Calculated properties

PET-OMAD-S (machine-learned potential) run on antifluorite Na2Se (space group Fm-3m), -1.5% uniaxial strain along [001] finished: atomic volume = 26 Å3/atom [experiment: unstrained Na2Se (Fm-3m): volume 26.31 Å³/atom (diffraction)]
DFT-PBEsol run on pyrite-type rhodium diselenide (space group Pa-3) (remark: doubtful) finished: atomic volume = 18 Å3/atom [experiment: volume 17.84 Å³/atom (diffraction)]
DFT-PBE run on IrCu (space group P4/mmm) finished: atomic volume = 13 Å3/atom
PET-OMAD-S (machine-learned potential) run on NbTaW2 (space group P4/mmm) finished: atomic volume = 17 Å3/atom
PET-OMAD-S (machine-learned potential) run on AgAl (space group I41/amd) finished: atomic volume = 16 Å3/atom [experiment: AgAl (R-3m): volume 17.18 Å³/atom (diffraction)]
SevenNet-0 (machine-learned potential) run on B27 titanium monosilicide finished: atomic volume = 15 Å3/atom
DFT-PBE run on AlB2-type niobium diboride (space group P6/mmm) finished: atomic volume = 9 Å3/atom
DFT-PBEsol run on molybdenum phosphide (space group P-6m2), +4.5% (10-10) biaxial strain finished: atomic volume = 15 Å3/atom [experiment: unstrained MoP (P-6m2): volume 14.35 Å³/atom (diffraction)]
DFT-PBEsol run on L12 Pt3Sn (space group Pm-3m), pressurized to 3 GPa finished: atomic volume = 16 Å3/atom [experiment: Pt3Sn (Pm-3m) at ambient pressure: volume 16.00 Å³/atom (diffraction)]
rev-vdW-DF2 run on CaAlSiH (space group P3m1) finished: atomic volume = 17 Å3/atom
r²SCAN+D3(BJ) run on B2 cesium bromide, pressurized to 8 GPa finished: atomic volume = 31 Å3/atom
DFT-PBEsol run on AlAg3 (space group Pm-3m) finished: atomic volume = 16 Å3/atom
EAM (force field) run on WTa3 (space group P4/mmm) finished: atomic volume = 17 Å3/atom
DFT-PBEsol run on LaMg2Ge2 (space group P-3m1) finished: atomic volume = 24 Å3/atom
DFT-PBE run on zincblende cadmium selenide (space group F-43m) finished: atomic volume = 30 Å3/atom [experiment: CdSe (P63mc): volume 28.05 Å³/atom (diffraction)]
PET-OMAD-S (machine-learned potential) run on chalcopyrite CuTlS2 finished: atomic volume = 22 Å3/atom [experiment: volume 21.87 Å³/atom (diffraction)]
DFT-PBEsol run on B1 rubidium fluoride finished: atomic volume = 22 Å3/atom [experiment: volume 22.43 Å³/atom (diffraction)]
MACE-MPA-0 (machine-learned potential) run on AlB2N2P (space group P3m1) finished: atomic volume = 10 Å3/atom
BLYP run on WTa2 (space group P-3m1) finished: atomic volume = 18 Å3/atom
PET-OMat-S (machine-learned potential) run on hexagonal sodium antimonide (space group P63/mmc), +2% (0001) biaxial strain finished: atomic volume = 31 Å3/atom [experiment: unstrained Na3Sb (P63/mmc): volume 29.48 Å³/atom (diffraction)]
DFT-PBEsol run on ScInN2 (space group P-4m2), -1% (001) biaxial strain finished: atomic volume = 15 Å3/atom
PBE+D3 run on Mg2SSe (space group P-4m2) finished: atomic volume = 24 Å3/atom
AM05 run on Cd2SSe (space group P-4m2), -1% uniaxial strain along [001] finished: atomic volume = 27 Å3/atom
rigid-ion Morse (force field) run on MgZn2O3 (space group I-4m2), +1% (100) biaxial strain finished: atomic volume = 12 Å3/atom
rev-vdW-DF2 run on cubic niobium monocarbide finished: atomic volume = 11 Å3/atom [experiment: volume 11.16 Å³/atom (diffraction)]
PET-MAD-S 1.6 (machine-learned potential) run on niccolite (nickel arsenide) finished: atomic volume = 14 Å3/atom [experiment: volume 14.07 Å³/atom (diffraction)]
DFT-PBE run on rock-salt RbCl (space group Fm-3m), at 0.5 GPa finished: atomic volume = 36 Å3/atom [experiment: RbCl (Fm-3m) at ambient pressure: volume 35.60 Å³/atom (diffraction)]
DFT (LDA) run on rock-salt SrSe (space group Fm-3m) finished: atomic volume = 29 Å3/atom [experiment: volume 30.23 Å³/atom (diffraction)]
PET-OMat-S (machine-learned potential) run on BaAlGe (space group I41md) finished: atomic volume = 29 Å3/atom
PET-MAD-S 1.6 (machine-learned potential) run on δ-Al3Ni2 (space group P-3m1), at 2 GPa finished: atomic volume = 13 Å3/atom
DFT-PBEsol run on hexagonal close-packed yttrium, pressurized to 2 GPa finished: atomic volume = 30 Å3/atom [experiment: Y (P63/mmc) at ambient pressure: volume 33.01 Å³/atom (diffraction)]
PET-OMat-S (machine-learned potential) run on Ti2PtAl (space group I4/mmm) finished: atomic volume = 16 Å3/atom